L12 LaPb3 / r2SCAN / resistivity at 300 K: 24.0 μΩ cm
Li2Si3O7 (Pbcm), at 600 kelvin / r2SCAN / frequency below which heat is carried in 100 nm grains (50%): 147 cm-1 / frequency below which heat is carried in 100 nm grains (90%): 591 cm-1
LiBF4 (P3121) / r2SCAN / largest longitudinal e: 0.08 C/m² / largest longitudinal d: 9.9 pC/N / size of hydrostatic d: 0.0 pC/N / largest longitudinal g: 269 mV m/N / largest thickness coupling k2: 1.3 % / largest shear thickness coupling k2: 5.8 %
Ca3GeN3 (R-3) / r2SCAN+SOC (remark: The undoped crystal's own electrons and holes change the coefficient by 10 μV/K or more up to 10¹⁸ per cm³ at 600 K and up to 10¹⁹ at 900 K, and the second set's often at heavier doping and lower temperature too. Those values, of which some even have their sign reversed, hang on the gap, and on giving electrons and holes the same relaxation time. r2SCAN usually makes a gap too narrow. HSE06 gives these bands a gap of 1.26 eV) / undoped conductivity over relaxation time (a, 600 K): 0.0035 ×10¹⁸ per Ω m s / undoped conductivity over relaxation time (a, 900 K): 0.076 ×10¹⁸ per Ω m s / undoped conductivity over relaxation time (c, 600 K): 0.0043 ×10¹⁸ per Ω m s / undoped conductivity over relaxation time (c, 900 K): 0.092 ×10¹⁸ per Ω m s
beta-HgS / r2SCAN+rVV10 / mean phonon frequency (Hg): 54 cm-1 / mean phonon frequency (S): 239 cm-1
La3TaO7 (P-1), electrons in the conduction band / r2SCAN+SOC / Seebeck coefficient at 300 K (doping 1e+18 per cm³): -643 μV/K / Seebeck coefficient at 300 K (doping 1e+19 per cm³): -445 μV/K / Seebeck coefficient at 300 K (doping 1e+20 per cm³): -248 μV/K / Seebeck coefficient at 300 K (doping 1e+21 per cm³): -72 μV/K
Ba2FeScO6 (Fm-3m) / r2SCAN+U / vibrational free energy (50 K): 56 meV/atom / vibrational free energy (100 K): 55 meV/atom / vibrational free energy (200 K): 45 meV/atom / vibrational free energy (298 K): 27 meV/atom / vibrational free energy (600 K): -66 meV/atom / vibrational free energy (1000 K): -246 meV/atom
LiBeBO3 (P-1) / r2SCAN / electron Frohlich coupling: 1.94 / electron polaron binding: 219 meV / electron polaron mass: 0.96 m_e / mean longitudinal polar phonon: 108 meV
La3Nb2N6 (I4/mmm) / r2SCAN / volume: 15.2 Å³ per atom [measured: volume 15.17 Å³/atom (155 K, diffraction)]
Ag2SnCl6 (R-3) / r2SCAN+rVV10 / rms displacement at 298 K (Ag, c): 0.307 Å / rms displacement at 298 K (Ag, perpendicular to c): 0.152 Å / rms displacement at 298 K (Sn, c): 0.137 Å / rms displacement at 298 K (Sn, perpendicular to c): 0.118 Å / rms displacement at 298 K (Cl, c): 0.161 Å / rms displacement at 298 K (Cl, perpendicular to c): 0.150 Å
Sr2AgAuO4 (C2/m), at 300 kelvin / r2SCAN / median free path (heat carriers): 23 nm / median speed (heat carriers): 2.0 km/s / median lifetime (heat carriers): 13 ps
MgZn2As2 (P-3m1) / r2SCAN+SOC (remark: The undoped crystal's own electrons and holes change the coefficient by 10 μV/K or more up to 10¹⁹ per cm³ at 600 K and up to 10²⁰ at 900 K, and the second set's often at heavier doping and lower temperature too. Those values, of which some even have their sign reversed, hang on the gap, and on giving electrons and holes the same relaxation time. r2SCAN usually makes a gap too narrow. HSE06 gives these bands a gap of 0.58 eV) / undoped carriers of each sign (300 K): 6.3e+15 per cm³ / undoped carriers of each sign (600 K): 1e+18 per cm³ / undoped carriers of each sign (900 K): 7.3e+18 per cm³
alpha-MgCl2, at 300 kelvin / r2SCAN+rVV10 / cubic forces at classical thermal displacements percent of harmonic: 20 / four phonon percent of heat carrying phonons scattering: 8 / tunnelling percent of conductivity: 1
Rb2MnO3 (Cmcm) / r2SCAN+U / rms displacement at 298 K (O, a): 0.132 Å / rms displacement at 298 K (O, b): 0.120 Å / rms displacement at 298 K (O, c): 0.107 Å
Te2O5 (P21), electrons in the conduction band / r2SCAN+SOC / Seebeck coefficient at 900 K (doping 1e+18 per cm³): -680 μV/K / Seebeck coefficient at 900 K (doping 1e+19 per cm³): -482 μV/K / Seebeck coefficient at 900 K (doping 1e+20 per cm³): -286 μV/K / Seebeck coefficient at 900 K (doping 1e+21 per cm³): -104 μV/K
GaMoO4 (I41md) / r2SCAN+U and HSE06 / elastic constant (C11): 410 GPa / elastic constant (C12): 81.8 GPa / elastic constant (C13): 162 GPa / elastic constant (C33): 362 GPa / elastic constant (C44): 118 GPa / elastic constant (C66): 59.1 GPa